Q: What does DFT (PBE) give for CsGeI2Br (Pmmm) (-1% uniaxial strain along [100]) (remark: doubtful)?
A: The electron effective mass is 0.21 m_e.

Task: estimate the AM05 result for B2 CoFe (Pm-3m, cubic) (remark: doubtful: it includes the strain energy of another functional's geometry).
Answer: energy relative to the CuPt type structure -110.3 meV/atom

Q: What does MACE-MPA-0 (machine-learned potential) give for Pb2SbVO6 (Amm2, orthorhombic) ([010] axis strained uniaxially by -1%)?
A: The volume is 13.5 Å³/atom.

Task: estimate the revTPSS result for NaSnSb (P4/nmm).
Answer: volume 32.6 Å³/atom

Task: estimate the DFT (LDA) result for MnFePd3Ni3 (P4mm) (-0.5% biaxial strain in the (001) plane).
Answer: density of states within about 0.2 eV of the Fermi level 0.749 states/eV per atom, spin polarisation near the Fermi level -30.47 % and largest spin moment on one atom 3.494 μB

Task: estimate the Stillinger-Weber (force field) result for ZnS (P63mc).
Answer: volume 19.7 Å³/atom
Experimentally, it has a volume of 19.78 Å³/atom (16-layer polytype, diffraction).

Q: What does EAM (force field) give for TiCoCu2 (P4mm, tetragonal) (under biaxial strain of +1% in the (001) plane) (remark: doubtful: it relaxed to a cell whose proportions differ from the given one's by over 8%)?
A: The volume is 13.3 Å³/atom.

Q: What does MACE-MPA-0+D3(BJ) (machine-learned potential) give for K2LaAlTe4 (C2/m, monoclinic)?
A: The lowest optical phonon at the zone centre (negative if imaginary) is 21.04 cm⁻¹.

Task: estimate the PET-MAD-S 1.6 (machine-learned potential) result for VWO5 (I4mm) (remark: without LO-TO splitting).
Answer: highest zone-center phonon 984 cm-1

Task: estimate the MACE-MPA-0 (machine-learned potential) result for ReNi4 (I4/m, tetragonal).
Answer: bulk modulus 256 GPa

Task: estimate the PBE+D3(BJ) result for CuZnO2 (P3m1, trigonal).
Answer: volume 11.8 Å³/atom

Task: estimate the PET-OMat-S (machine-learned potential) result for K2PbSnBr6 (P4/mmm, tetragonal) (remark: without LO-TO splitting).
Answer: highest zone-center phonon 153 cm-1

Task: estimate the DFT (PBEsol) result for Sc2RuFeO6 (Pmm2).
Answer: density 4.701 g/cm³, mean distance to the nearest neighbour 1.940 Å, lattice constant a 3.561 Å, lattice constant b 7.117 Å, lattice constant c 4.778 Å and mean distance from the Sc site to its 8 nearest neighbours 2.403 Å

Task: estimate the DFT (PBEsol) result for hcp metallic rhodium (P63/mmc, hexagonal) ([11-20] axis strained uniaxially by +2.4%).
Answer: density of states within about 0.2 eV of the Fermi level 1.772 states/eV per atom, energy relative to the unstrained cell 8.727 meV/atom and uniaxial stress, positive in tension 8.154 GPa

Q: What does GLLB-SC give for BeZnSeTe (P3m1, trigonal)?
A: The hole mass (harmonic mean over directions) is 0.322 m_e.

Task: estimate the HSEsol result for Sn3Si7 (R3m) (-2.4% biaxial strain in the (0001) plane).
Answer: calculated smallest direct gap 0.950 eV